DFT results

Within the learned potential PET-MAD, at its own relaxed structure and not DFT's, LaNO3 (P-1) is found to have an equilibrium volume predicted by a machine-learned interatomic potential of 13.45 A^3/atom, a MLFF-predicted E_form after MLFF relaxation of -1.979 eV atom⁻¹ and a ML-potential decomposition energy (negative if stable, all structures relaxed with the same potential) of 94 meV atom⁻¹.
Within HSE06, ZnWN2 (P3m1) is found to have a calculated smallest direct gap of 1.84 eV.
Hf4Mo (#198) (non-spin-polarized) was studied in r2SCAN, where its E_form equals 0.09 eV atom⁻¹.
Within r2SCAN+rVV10, In2SiTe6 (Cm) is found to have an E_form of -0.09 eV atom⁻¹.
Within r2SCAN+U+rVV10, vanadium pentoxide (#11) (non-spin-polarized) is found to have an atomic volume of 12.2 A^3/atom. Experimentally, V2O5 (Pmmn) has a volume of 12.80 Å³/atom (292 K, diffraction).
Within r2SCAN+DMFT on the frontier bands at 600 K, paramagnetic, Na3Nb2Se6 (#162) (bands: r2scan, kelvin: 600) is found to have a PM-phase bandgap Eg with the frontier bands treated in DMFT of 0.0 eV, a mass enhancement from frontier-band DMFT of 1.4, an electronic specific heat coefficient per formula unit (frontier-band DMFT) of 25.6 mJ/(mol K²) and a long-lived local moment along one axis from paramagnetic DMFT on the frontier bands of 0.4 μ_B.
Within r2SCAN, VPdSi (#62) is found to have a bulk modulus B of 160 GPa.
ordered Mg0.25Zn0.75S (#148) was studied in r2SCAN, where its bulk modulus B equals 70 GPa.
Within r2SCAN, the phosphorus triiodide (10-10) surface (#173) is found to have a surface energy σ of 0.05 J m⁻².
Within r2SCAN, BaWF8 (P4nc) is found to have an E_form of -3.27 eV atom⁻¹.
Within r2SCAN, La2PdSiO6 (P-1) is found to have an atomic volume of 14.7 A^3/atom.
ScFe (#140) was studied in PBEsol, where its shear modulus equals 38 GPa and its E equals 103 GPa.
Na2Se2O7 (#2) was studied in HSE06, where its atomic volume equals 14.8 A^3/atom.
Within rev-vdW-DF2, ordered GeSe0.5S0.5 (#14) is found to have an E_form of -0.28 eV atom⁻¹.
FePdF4 (#147) was studied in r2SCAN+U, where its atomic volume equals 12.4 A^3/atom.
Cu5FeSc6O13 (#187) was studied in HSE06, where its E_form equals -2.57 eV atom⁻¹.
Within r2SCAN, Pa2AlC2 (#62) is found to have a density of 10.41 g/cm³, a decomposition energy ΔEd (compound minus competing phases) of 164 meV atom⁻¹, an atomization energy per atom of 6.66 eV atom⁻¹ and a DOS at the Fermi level of 0.74 per eV per atom.
Within r2SCAN, VMo2N4 (#18) is found to have a site magnetic moment (max.) of 0.70 μ_B, a magnetization of 0.00 T and an energy advantage of parallel spin alignment over the best alternative arrangement of -71.5 meV per magnetic atom.
Within r2SCAN, CoPd5Pb2Bi2Se4 (C2) is found to have a bulk modulus B of 58 GPa.
Sc6Ni12Cu6Ga14Ge (#25) was studied in r2SCAN, where its atomic volume equals 13.7 A^3/atom.
Within r2SCAN+rVV10, the (001) surface of TlAgHg2Te4 (I-42m) is found to have an ionization potential of 5.21 eV.
Within r2SCAN, Mg2BeO3 (#31) is found to have a calculated band gap of 5.29 eV.
Within r2SCAN, Mg2Ta8V3Be36C30 (P4/mmm) is found to have a shear modulus of 208 GPa and an E of 476 GPa.
MgPdV2O6 (#12) was studied in r2SCAN+U, where its density equals 4.52 g/cm³, its decomposition energy ΔEd (compound minus competing phases) equals 53 meV atom⁻¹ and its DOS at the Fermi level equals 0.13 per eV per atom.